Computed values

r²SCAN+U run on LaCoO3 (space group Imma) finished: formation energy = -2.55 eV per atom; vs expt.: LaCoO3 (R-3c): formation enthalpy = -1232 kJ/mol (powder, 298.15 K, acid solution calorimetry)
r2SCAN run on O12ScY7 (space group Pa-3) finished: formation energy = -3.85 eV per atom
r2SCAN run on B4Ir2Rh3Y2 (space group Fmmm) finished: formation energy = -0.79 eV per atom
r2SCAN run on BCCoHf (space group P4/nmm) finished: formation energy = -0.63 eV per atom
r²SCAN+rVV10 run on InNaTe2 (space group I-42d) finished: formation energy = -0.71 eV per atom
r2SCAN run on FeN3Ti3 (space group P4/mmm) finished: formation energy = -1.58 eV per atom
r2SCAN run on KN3W2 (space group R3m) finished: formation energy = -0.54 eV per atom
r²SCAN+rVV10 run on CsNdTe3Zn (space group Cmcm) finished: formation energy = -1.31 eV per atom
r²SCAN+U run on nickel(III) fluoride (space group I41/a) finished: formation energy = -1.82 eV per atom
r²SCAN+U run on F2FeHO (space group I41/amd) finished: formation energy = -2.00 eV per atom
r2SCAN run on NiTiV (space group Cmcm), non-spin-polarized finished: formation energy = -0.21 eV per atom
r2SCAN run on Ta5Zn18 (space group Pmmm), non-spin-polarized finished: formation energy = -0.03 eV per atom
r²SCAN+U run on BCo2FeO6 (space group Pnma) finished: formation energy = -1.61 eV per atom
r2SCAN run on BaGe2Ru2 (space group P6222) finished: formation energy = -0.52 eV per atom
PBE run on CsNdTe2 (space group P63/mmc) finished: formation energy = -1.42 eV per atom
r2SCAN run on AgClCr2Se3 (space group Ima2) finished: formation energy = -0.81 eV per atom
HSE06 run on OS2SrZn2 (space group Pmn21) finished: formation energy = -1.59 eV per atom
r²SCAN+rVV10 run on GeK2S5Sc2 (space group R3m) finished: formation energy = -1.67 eV per atom
r2SCAN run on Hf3Rh5 (space group Pbam) finished: formation energy = -0.94 eV per atom
r2SCAN run on Pt2Au7In3 (space group P4/mmm) finished: formation energy = -0.21 eV per atom
r2SCAN run on Na6O2Se (space group Fm-3m) finished: formation energy = -1.23 eV per atom
r2SCAN run on MgNbTa (space group Cmme) finished: formation energy = 0.07 eV per atom
r2SCAN run on AlCu3Zr2 (space group P63/mmc), non-spin-polarized finished: formation energy = -0.28 eV per atom
r2SCAN run on ferric selenide (space group C2/m) finished: formation energy = -0.32 eV per atom
r2SCAN run on C4RuSc3 (space group Immm) finished: formation energy = -0.59 eV per atom
r2SCAN run on Li5EuPb2 (space group P4/mmm) finished: formation energy = -0.45 eV per atom
HSEsol run on S4SiTl4 (space group Cc) finished: formation energy = -0.56 eV per atom
r2SCAN run on CaI2N2Sr3 (space group Cm) finished: formation energy = -1.31 eV per atom
r2SCAN run on O9Rb8Rh2 (space group P-1) finished: formation energy = -1.21 eV per atom
PBE run on uranium tetraboride (space group P4/mbm) finished: formation energy = -0.51 eV per atom; vs expt.: formation enthalpy = -245.7 kJ/mol (298 K)
HSEsol run on AsGeSe (space group Pnna) finished: formation energy = -0.21 eV per atom
r2SCAN run on MoSI (space group F-43m) finished: formation energy = -0.73 eV per atom